Computed values

## ZnCdGa₄O₈ (F-43m), 10 GPa
CHGNet 0.3.0 (machine-learned potential) results
mean atomic volume: 10.8 Å³/atom

## CoNiAu₂Sn₄ (P2/m)
PBEsol results
mean atomic volume: 19.1 Å³/atom

## LiNO₃ (R-3c)
PBEsol results
lattice parameter a: 4.688 angstrom
lattice constant c: 14.89 angstrom
ρ: 2.424 g/cc
mean nearest-neighbour distance: 1.435 angstrom
shortest bond length from Li to its first coordination sphere: 2.132 angstrom
distance from Li to its farthest first-shell neighbor: 2.132 angstrom
experimental value: a = 4.692, c = 15.206 Å (calcite type (NaNO3 structure), hexagonal cell, 293 K), density 2.38 g/cm³ (298 K)

## TiSi (Cmmm), uniaxially strained by +1% along [010]
WC results
electronic DOS in a window of about ±0.2 eV centered on the Fermi energy: 0.605 states/eV per atom

## Ru2IrNi (P2/m), at 5 GPa
r2SCAN results
mean atomic volume: 12.9 Å³/atom

## In₄TeSe₂S (P3m1)
LDA results
ΔH_f: -0.44 eV per atom

## BaAlSiH (P3m1)
PBE results
mean atomic volume: 21.3 Å³/atom

## ZrPtP₂Cl₂ (Pm)
PBE+D3(BJ) results
shortest bond length from P to its first coordination sphere: 2.283 angstrom
distance from P to its farthest first-shell neighbor: 2.737 angstrom

## Cd2Bi (Fmmm)
MACE-MPA-0 (machine-learned potential) results
remark: doubtful: it relaxed to a cell whose proportions differ from the given one's by over 8%
mean atomic volume: 26.6 Å³/atom

## GdNiSi (P21/c)
PBE+U results
max. atomic spin moment m_s: 6.920 μB

## H₂TaNbO₆ (R-3)
r2SCAN results
mean atomic volume: 8.9 Å³/atom

## HFeSe₂ (P-1)
PBE results
magnetic moment: 0.00 μB/atom

## Sr₂GaVO₆ (Fm-3m)
PET-OMat-S+D3(BJ) (machine-learned potential) results
mean atomic volume: 11.6 Å³/atom

## Heusler Co₂VSi
TPSS results
magnetic moment: 0.75 μB/atom

## TaV₃O₈ (Cmmm)
PET-OMat-S (machine-learned potential) results
mean atomic volume: 10.9 Å³/atom

## KSr2AsBr2 (P-6m2)
SCAN results
average electron effective mass: 0.28 m0

## Ca₂Br₃Cl (Pm), under uniaxial strain of +2.4% in the [001] direction, other dimensions fixed
revTPSS results
average electron effective mass: 0.74 m0

## MgO, +1% equibiaxial strain in (001)
PBEsol results
static ε_r: 10.5
experimental value: unstrained MgO (periclase, Fm-3m): static permittivity 9.65 (at 1 MHz)

## 2H-SnS₂ (P-3m1), uniaxially strained by -1% along [1-100]
PBE+D3(BJ) results
lattice parameter a: 3.642 angstrom
lattice constant c: 5.819 angstrom
ρ: 4.514 g/cc
mean nearest-neighbour distance: 2.570 angstrom
shortest bond length from Sn to its first coordination sphere: 2.570 angstrom
distance from Sn to its farthest first-shell neighbor: 2.583 angstrom
experimental value: unstrained SnS2 (berndtite C6, P-3m1): a = 3.639, c = 5.868 Å; unstrained SnS2 (hexagonal, P-3m1): density 4.5 g/cm³

## zinc-blende GaN (F-43m)
PBE+D3(BJ) results
modulus of rigidity (Hill average): 97.64 GPa
Hill-averaged Young's modulus: 250.5 GPa
C11: 267.0 GPa
C12: 154.7 GPa
C44: 141.3 GPa
ν (Hill average): 0.283
experimental value: C11 285 GPa (4.7 K, picosecond acoustics); GaN (F-43m): Young's modulus 293 GPa (film, Berkovich nanoindentation), C12 149 GPa (film, 515 nm, 295 K, surface Brillouin scattering), C44 157.7 GPa (film, 515 nm, 295 K, surface Brillouin scattering); GaN (P63mc): shear modulus 118 GPa, Poisson's ratio 0.255 (isotropic average of measured elastic constants)

## WMo2SnTe8 (Pm), at 4 GPa
PBEsol results
electronic DOS in a window of about ±0.4 eV centered on the Fermi energy: 0.487 states/eV per atom

## Pb₄SnS₄Te (R3m), uniaxially strained by +1.5% along [010]
LDA results
mean atomic volume: 25.7 Å³/atom

## TiNbN₂ (P4/mmm), under uniaxial strain of +1% in the [110] direction, other dimensions fixed
PBE results
mean nearest-neighbour distance: 2.167 angstrom
shortest bond length from Ti to its first coordination sphere: 2.167 angstrom
distance from Ti to its farthest first-shell neighbor: 2.192 angstrom

## Ga₄P₃As (P-4m2)
r2SCAN results
mean atomic volume: 20.8 Å³/atom

## SrCd₃O₄ (R-3m), constrained to the SrCa₃O₄ lattice
PBEsol results
mean nearest-neighbour distance: 2.422 angstrom
⟨d_NN⟩ (Cd site, 6-fold coordination): 2.412 angstrom

## InGaS₂, ultrathin sheet, under an in-plane biaxial strain of +1.5%
r2SCAN results
remark: doubtful
ionization energy: 6.65 eV

## Bi₂Sb₂Se₃Te₃ (C2/m)
PBEsol results
ΔH_f: -0.23 eV per atom

## Ba₂SnTiO₆ (Amm2), uniaxially strained by +1% along [001]
PBEsol results
strain energy E_s: 0.790 meV atom⁻¹
longitudinal stress in uniaxial tension (+) or compression (−): 1.890 GPa

## Ag2MgHfSe4 (P-3m1)
PBEsol results
ΔH_f: -0.59 eV per atom

## TiSnS4 (Pc)
SevenNet-l3i5 (machine-learned potential) results
ΔH_f: -0.63 eV per atom

## InGa3Al2N6 (P3m1), +1.5% biaxial strain in the (0001) plane
PBE results
hole conductivity effective mass (directional harmonic mean): 0.705 m0
strain energy E_s: 5.823 meV atom⁻¹
mean in-plane stress (negative in compression): 5.153 GPa

## LaVO3 (Pm-3m)
AM05 results
remark: doubtful
magnetic moment: 0.11 μB/atom